HSE run on strontium lanthanum titanium oxide (SrLaTi2O6) [I-42m], neutral antisite La on the Sr sublattice, 40-atom cell, from the pure elements (remark: doubtful: it includes the strain energy of another functional's geometry) finished: formation energy E_f = 0.05 eV
HSE run on La-Rh-Pd compound La4RhPd [P4/mcc], (1 0 1) surface plane, 9.5 Å film finished: calculated bandgap energy = 0.00 eV
TM run on Ti-Ru-Rh-Zn compound TiRuRhZn [P4mm], (1 1 0) surface plane, 8.6 Å film finished: near-Fermi-level density of states (DOS, window half-width ≈ 0.2 eV) = 0.618 states/eV per atom
r²SCAN run on Hf18Zr6N11F [Cm] finished: near-Fermi-level density of states (DOS, window half-width ≈ 0.4 eV) = 0.578 states/eV per atom
mBEEF run on magnesium palladium arsenide (MgPd2As) [Cmcm] (remark: doubtful: it includes the strain energy of another functional's geometry) finished: ΔEf = -0.66 eV per atom
r²SCAN run on wurtzite CdTe [P63mc] finished: lattice parameter a = 4.632 Å, cell length c = 7.597 Å, mass density = 5.648 g cm⁻³, ⟨dNN⟩ = 2.839 Å, mean Cd–neighbor distance (4 nearest neighbors) = 2.841 Å; vs lab value: a = 4.57, c = 7.47 Å, density 5.9 g/cm³ (wurtzite, 300 K)
HSE run on Al4AsSb3 [I-42m] finished: calculated widest band gap in the vicinity of the Fermi level = 1.661 eV, calculated electronic gap between occupied and empty levels = 1.661 eV
r2SCAN+rVV10 run on zirconium nitride (Zr4N) [Cmce], (1 1 0) surface plane, 5.6 Å film finished: surface energy σ = 2.44 J/m^2
GGA-PBEsol run on VTlF2 [R-3m], (11-20) surface, 8.2 Å film (remark: doubtful) finished: near-Fermi-level density of states (DOS, window half-width ≈ 0.2 eV) = 0.385 states/eV per atom
GGA-PBEsol run on Th-Co compound ThCo, slab cut parallel to the (001) plane, about 8 Å thick, with Pt for the outermost Co finished: near-Fermi-level density of states (DOS, window half-width ≈ 0.2 eV) = 0.735 states/eV per atom
GGA-PBEsol run on cadmium iodide (CdI3) [C2], Se substituting for I (site 2 of 4), 1 in 36 finished: net magnetic moment of the simulation cell (spin only) = 1 μ_B, largest on-site spin moment = 0.504 μ_B
LDA run on niobium molybdenum tin sulfide (NbMoSn2S8) [Pmm2], neutral antisite Nb on the Sn sublattice (site 2 of 2), 24-atom cell finished: near-Fermi-level density of states (DOS, window half-width ≈ 0.4 eV) = 0.514 states/eV per atom